Calculated properties

According to GGA-PBEsol, the (10-10) surface of PdCu3 in P63/mmc (9.0 Å film) has a work function of 5.0 eV.

According to r²SCAN, a (110)-oriented surface of Al3Co2Ru in #123 (thickness t = 8.2 Å) (remark: doubtful: the cells may be in different spin or electronic states, so their differences needn't come from the stated change) has a surface energy σ of 2.4 J m⁻².

According to GGA-PBEsol, a neutral C interstitial in ZrAgCu in P-6m2 (36-atom cell, from the pure elements) has a formation energy E_f of 1.3 eV.

According to HSE, the Fe(Cr) defect in CrTa3C4 in #123 (1-in-4 replacement) (remark: doubtful: it includes the strain energy of another functional's geometry) has a substitution energy of 1.4 eV.

At the DD-RSH-CAM level, the As(V) defect in α-V2O5 (1-in-8 replacement) shows a calculated maximum gap around the Fermi energy of 4.175 eV and a calculated occupied-unoccupied gap of 4.175 eV. In the lab, undoped V2O5 (orthorhombic layered (Pmmn)) shows an optical gap of 2.38 eV (optical reflectance).

At the r²SCAN level, the Pt(Mn)^{×} defect (site 2 of 2) in PtMn3N in #115 (40-atom supercell, referenced to the pure elements) shows a formation energy E_f of 0.9 eV.

According to optPBE-vdW, a (001)-oriented surface of Ni5Pd2Pt2 in #12 (thickness t = 11.0 Å) (remark: doubtful: it includes the strain energy of another functional's geometry) has a surface energy σ of 1.8 J m⁻².

At the TASK level, Hf2PtNiSi2 in R3m shows a me* of 0.87 m_e.

According to HSEsol+SOC, a (11-20)-oriented surface of Au2ScMgSi2 in #187 (thickness t = 6.3 Å) has a work function of 4.4 eV.

At the DFT-LDA level, a (001)-oriented surface of HfMgSb in #129 (thickness t = 14.7 Å) shows a N(E) within ~0.2 eV of EF of 0.308 states/eV per atom.

According to HSE, the Br(S) defect (next to 1 Ag, 2 Y and 1 Zr) in ZrAgYS4 in #74 (1-in-16 replacement) has a calculated maximum gap around the Fermi energy of 1.469 eV and a calculated occupied-unoccupied gap of 0.000 eV.

At the HSE level, a (010)-oriented surface of Zn2SrK2S4 in #12 (thickness t = 4.0 Å) shows a VBM depth below vacuum of 5.2 eV.

At the GGA-PBEsol level, the V(Cu)^{×} defect (4-fold site) in AlGa4Cu3La2 in #115 (30-atom supercell) shows a N(E) within ~0.4 eV of EF of 0.493 states/eV per atom.

At the HSE level, the (010) surface of ZrTe2 in C2/m (5.8 Å film) (remark: doubtful: this k-mesh is coarse for a metal) shows a work function of 4.6 eV.

At the r2SCAN+rVV10 level, the Au(Pt) defect (site 1 of 4) in SnZn2Pt9 in #123 (1-in-18 replacement) shows a N(E) within ~0.4 eV of EF of 0.611 states/eV per atom.

At the bond-order (force field) level, a (010)-oriented surface of Cd3SeTe2 in #9 (thickness t = 13.5 Å) shows a surface energy σ of 0.6 J m⁻².